Task: estimate the r²SCAN+SOC result for MnNi9Sb2 (space group P4/mmm, tetragonal).
Answer: spin magnetisation 0.50 T

Task: estimate the r²SCAN+SOC result for Zr2MnAg (space group P4/mmm, tetragonal).
Answer: spin magnetisation 0.30 T

Q: What does r²SCAN+SOC give for ordered Hf0.5Ti0.5Fe2 (space group F-43m, cubic)?
A: The spin magnetisation is 0.99 T.

Task: estimate the r²SCAN+SOC result for V2CrFe (space group P4/mmm, tetragonal).
Answer: spin magnetisation 0.13 T

Q: What does r²SCAN+SOC give for CaFe5As3 (space group P2_1/m, monoclinic)?
A: The spin magnetisation is 0.31 T.

Q: What does r²SCAN+SOC give for CrSbSe (space group P213)?
A: The spin magnetisation is 0.53 T.

Q: What does r²SCAN+SOC give for VCr2Ru (space group F-43m, cubic)?
A: The spin magnetisation is 0.23 T.

Task: estimate the r²SCAN+SOC result for FeGa (space group R-3m, rhombohedral).
Answer: spin magnetisation 1.04 T

Q: What does r²SCAN+SOC give for Nb2Co21B6 (space group Fm-3m)?
A: The spin magnetisation is 1.02 T.

Q: What does r²SCAN+SOC give for VFe2Ni (space group P4/mmm)?
A: The spin magnetisation is 0.72 T.

Q: What does r²SCAN+SOC give for Heusler Pd2MnGe?
A: The spin magnetisation is 0.87 T.
Experiment gives it a saturation moment per atom of 0.8 μB (L21, spontaneous magnetisation at 4.2 or 5 K).

Q: What does r²SCAN+SOC give for Nb3Co2Si (space group Fd-3m, cubic)?
A: The spin magnetisation is 0.32 T.

Q: What does r²SCAN+SOC give for ScFe4Al (space group F-43m, cubic)?
A: The spin magnetisation is 1.21 T.

Q: What does r²SCAN+SOC give for TiCoRhGe (space group F-43m, cubic)?
A: The spin magnetisation is 0.43 T.

Task: estimate the r²SCAN+SOC result for Fe2NiGa (space group P4/mmm).
Answer: spin magnetisation 1.37 T
When Fe2NiGa (inverse Heusler, Hg2CuTi type, F-43m) is measured, the saturation moment per atom is 1.222 μB (SQUID magnetometry).

Q: What does r²SCAN+SOC give for NbVMoFe (space group F-43m, cubic)?
A: The spin magnetisation is 0.15 T.

Task: estimate the r²SCAN+SOC result for MoCrCo2 (space group Fm-3m, cubic).
Answer: spin magnetisation 1.37 T

Q: What does r²SCAN+SOC give for AgGaCr4Se8 (space group F-43m, cubic)?
A: The spin magnetisation is 0.46 T.

Task: estimate the r²SCAN+SOC result for MgFe5 (space group F-43m).
Answer: spin magnetisation 1.86 T

Q: What does r²SCAN+SOC give for Rb2MoF6 (space group P-3m1, trigonal)?
A: The spin magnetisation is 0.16 T.

Task: estimate the r²SCAN+SOC result for CrMnRhGe (space group F-43m, cubic).
Answer: spin magnetisation 0.34 T

Q: What does r²SCAN+SOC give for Ti5NbCo4 (space group P4/mmm, tetragonal)?
A: The spin magnetisation is 0.29 T.

Q: What does r²SCAN+SOC give for Mo3FeNiN (space group P2_13, cubic)?
A: The spin magnetisation is 0.44 T.

Task: estimate the r²SCAN+SOC result for ScFeRhIr (space group F-43m, cubic).
Answer: spin magnetisation 0.91 T